Calculated properties

Task: estimate the r2SCAN0 result for lanthanum tritelluride (LaTe3) (space group #63).
Answer: mean atomic volume 32.9 Å³ per atom

Task: estimate the vdW-DF2 result for orthorhombic CuFe2S3.
Answer: mean atomic volume 19.9 Å³ per atom
As measured, it has a volume of 18.58 Å³/atom (diffraction).

Q: What does GGA-PBE give for Ruddlesden-Popper strontium orthotitanate?
A: The mean atomic volume is 13.9 Å³ per atom.
In experiments on it, the volume is 13.58 Å³/atom (diffraction).

Q: What does HSE give for rock-salt NaF (space group Fm-3m)?
A: The mean atomic volume is 12.5 Å³ per atom.
Experiment gives NaF (Fm-3m) a volume of 12.44 Å³/atom (303 K, diffraction).

Q: What does r²SCAN give for Bi2Pb3S6 (space group #63)?
A: The mean atomic volume is 26.3 Å³ per atom.
Measurements on it find a volume of 25.89 Å³/atom (diffraction).

Task: estimate the revPBE result for C14 YOs2 (space group P63/mmc).
Answer: mean atomic volume 18.3 Å³ per atom

Task: estimate the r2SCANh result for Ca10Ge16B6O51 (space group Pba2).
Answer: mean atomic volume 11.3 Å³ per atom

Q: What does optB88-vdW give for Cu2MgS4Si (space group #31)?
A: The mean atomic volume is 19.0 Å³ per atom.
In experiments on it, the volume is 18.83 Å³/atom (293 K, diffraction).

Task: estimate the r2SCAN, at 300 K with vibrations result for AuGa2 (space group Fm-3m).
Answer: mean atomic volume 19.2 Å³ per atom
In experiments on it, the volume is 18.57 Å³/atom (diffraction).

Task: estimate the r²SCAN result for body-centered cubic niobium metal.
Answer: mean atomic volume 18.0 Å³ per atom
When Nb (Im-3m) is measured, the volume is 18.56 Å³/atom (diffraction).

Task: estimate the revPBE result for barium manganese arsenide (BaMn2As2) (space group #139).
Answer: mean atomic volume 23.3 Å³ per atom

Task: estimate the r2SCANh result for rutile ruthenium oxide.
Answer: mean atomic volume 10.5 Å³ per atom
Experimentally, it has a volume of 10.45 Å³/atom (diffraction).

Task: estimate the MS2 result for A15 vanadium-gallium.
Answer: mean atomic volume 13.6 Å³ per atom

Task: estimate the PET-OMATPES (a learned potential that was trained on r2SCAN), at its own relaxed structure and not DFT's result for half-Heusler MnPtSn.
Answer: mean atomic volume 20.0 Å³ per atom
In experiments on MnPtSn (F-43m), the volume is 20.48 Å³/atom (diffraction).

Task: estimate the r2SCAN+D3 result for CoSn-type PbRh.
Answer: mean atomic volume 20.6 Å³ per atom
In experiments on it, the volume is 20.61 Å³/atom (diffraction).

Task: estimate the MS2 result for zirconium disilicide (ZrSi2) (space group #63).
Answer: mean atomic volume 16.6 Å³ per atom
As measured, it has a volume of 16.79 Å³/atom (diffraction).

Q: What does PBE0 give for Th3P4-type Nd3Te4?
A: The mean atomic volume is 30.8 Å³ per atom.
Measurements on it find a volume of 29.95 Å³/atom (diffraction).

Task: estimate the HSE result for Cd3Cs2Te4 (space group #72).
Answer: mean atomic volume 39.7 Å³ per atom
Measurements on it find a volume of 37.08 Å³/atom (diffraction).

Q: What does AM05 give for AsK3Se11Ta2 (space group #9)?
A: The mean atomic volume is 28.9 Å³ per atom.
Experiment gives it a volume of 27.78 Å³/atom (diffraction).

Task: estimate the revPBE result for SSeZr (space group #156) (remark: it relaxed far from the starting structure).
Answer: mean atomic volume 35.9 Å³ per atom

Task: estimate the r²SCAN result for rock-salt LiCl (space group Fm-3m).
Answer: mean atomic volume 16.7 Å³ per atom
Experiment gives it a volume of 17.00 Å³/atom (diffraction).

Task: estimate the AM05 result for orthorhombic FeLuO3.
Answer: mean atomic volume 10.8 Å³ per atom
In experiments on it, the volume is 10.94 Å³/atom (diffraction).

Task: estimate the revTPSS result for NaP2S6Sm (space group #14).
Answer: mean atomic volume 22.3 Å³ per atom
When it is measured, the volume is 21.80 Å³/atom (diffraction).

Task: estimate the HSE06+D3 result for Cs2Ge3MgSe8 (space group #19).
Answer: mean atomic volume 29.3 Å³ per atom
Measurements on Cs2Ge3MgSe8 (P212121) find a volume of 30.95 Å³/atom (293 K, diffraction).